Computed values

orthorhombic ErSeI (Pmmn, No. 59) was studied in r2SCAN+rVV10 (remark: 4f levels left out), where its calculated energy band gap equals 2.52 eV. Within HSE06, orthorhombic SrGa2As2O7 (Pnma, No. 62) is found to have a calculated energy band gap of 4.44 eV. A (20-21)-oriented surface of hcp Hf was studied in r2SCAN, where its work function φ equals 3.84 eV. As measured, Hf (P63/mmc) has a work function of 3.53 eV (Richardson plot, bulk metal, thermionic emission). monoclinic SrPbO2 (P21/c, No. 14) was studied in r2SCAN, where its total magnetic moment per atom equals 0.00 μ_B/atom. orthorhombic Ca5Sn2As6 (Pbam, No. 55) was studied in HSE06, where its total magnetic moment per atom equals 0.00 μ_B/atom. orthorhombic ScZr2N3 (Immm, No. 71) was studied in r2SCAN, where its total magnetic moment per atom equals 0.00 μ_B/atom. Within r2SCAN, CoSnF6 (R-3) is found to have a total magnetic moment per atom of 0.00 μ_B/atom. Within HSE06+D3, 4H-PbI2 (P63mc, No. 186) is found to have a calculated energy band gap of 2.82 eV. As measured, PbI2 (P63mc) has a band gap of 2.44 eV (nanostructure, 27 nm, band-edge photoluminescence peak wavelength). Within HSE06+D3, orthorhombic Lu2Se2S (Immm, No. 71) is found to have a calculated energy band gap of 1.56 eV. Within HSE06, rhombohedral YAlCO (R-3m, No. 166) is found to have a calculated smallest direct gap of 1.97 eV, a density ρ of 4.50 g/cc and a formation energy ΔEcp relative to the most competing phases of 22 meV/atom. Within r2SCAN+rVV10, Si4Se3S (Pmn21) is found to have a V/N of 20.5 Å³ per atom. tetragonal Li2CaGeO4 (I-42m, No. 121) was studied in HSE06, where its calculated energy band gap equals 6.17 eV.